DFT results

TiWS₃Se (space group P3m1, no. 156) / GGA-PBE / calculated E_gap 0.00 eV
Li-Ca-In compound LiCaIn₂ (space group F4̄3m, no. 216) / RPBE / D(E) averaged from about 0.2 eV below to about 0.2 eV above E_F 0.580 states/eV per atom / Fermi velocity averaged over the Fermi surface 6.019 10⁵ m/s
CuIn2Te4 (space group I-4) / GGA-PBE / calculated E_gap 0.00 eV
gray tin (elemental tin) / DFT-LDA / cell volume per atom 33.9 Å3/atom [observed: volume 34.19 Å³/atom (diffraction)]